Simulation summary

Formula, Space group, Case, Functional, Remark, Volume [Å³/atom], observed
SrCaSi, Pnma, -, PET-OMAD-S (machine-learned potential), -, 29.2, volume = 30.63 Å³/atom (diffraction)
hcp Zn, -, +2% uniaxial strain along [0001], PET-OMat-S (machine-learned potential), doubtful: it relaxed to a cell whose proportions differ from the given one's by over 8%, 15.1, unstrained Zn (P63/mmc): volume = 15.21 Å³/atom (diffraction)
GeSb2S4, I-4m2, -, rev-vdW-DF2, -, 23.1, -
fcc Ti, -, -, LDA, -, 16.0, Ti (P63/mmc): volume = 17.66 Å³/atom (diffraction)
YAlN2, R-3m, -, PET-MAD-S 1.6 (machine-learned potential), -, 11.4, -
chalcopyrite GaCuS2, I-42d, started as Cc, r²SCAN, -, 18.8, volume = 18.72 Å³/atom (diffraction)
rock-salt RbBr, -, -, PET-OMAD-S (machine-learned potential), -, 40.1, volume = 40.65 Å³/atom (diffraction)
Pd2AuGe, Fm-3m, -, PBEsol, -, 15.5, -